DFT results

formula	symmetry	system	method	remark	result	experimental value
HfAuAl	F-43m	-	GGA-PBEsol	doubtful	ε(0) 24.6	-
CsCl-type barium monotelluride	-	at 6 GPa	r2SCAN+D3(BJ)	-	average volume per atom 33.2 Å3/atom	BaTe (Fm-3m) at ambient pressure: volume = 42.62 Å³/atom (diffraction)
InGa$_{3}$P$_{2}$As$_{2}$	Cm, monoclinic	-	PET-OMAD-S (machine-learned potential)	-	softest optical mode frequency at q = 0 (negative if unstable) 52.72 cm⁻¹	-
Sc2InC	R3m	-	HSE	-	D(E) averaged from about 0.2 eV below to about 0.2 eV above E$_{F}$ 0.278 states/eV per atom; avg. Fermi velocity v$_{F}$ 5.001 10⁵ m/s	-
NaIn$_{2}$Br$_{3}$	Immm, orthorhombic	-	GGA-PBEsol	-	average ε$_{∞}$ 5.541; directionally averaged long-wavelength refractive index 2.354	-
TiAgAu	I4mm	-	HSE	without LO-TO splitting	highest optical phonon frequency at Γ 221 cm⁻¹	-
PdPtGe	P4/nmm, tetragonal	-	MS-PBEl	-	theoretical band gap 0.00 eV	-
BaPtCu4	P-6m2	-	HSE	without LO-TO splitting	highest optical phonon frequency at Γ 207 cm⁻¹	-
Y$_{4}$InZn	P4/mmm, tetragonal	-	OFR2	-	average volume per atom 26.9 Å3/atom	-
MgScCuSn	F-43m, cubic	-	HISS	-	softest optical mode frequency at q = 0 (negative if unstable) 86.32 cm⁻¹	-
CaGaAlS$_{4}$	Cmcm, orthorhombic	-	HSE	-	theoretical band gap 2.80 eV	-
AlBP$_{2}$	P3m1, trigonal	at 1.5 GPa	GGA-PBEsol	without LO-TO splitting	highest optical phonon frequency at Γ 702 cm⁻¹	-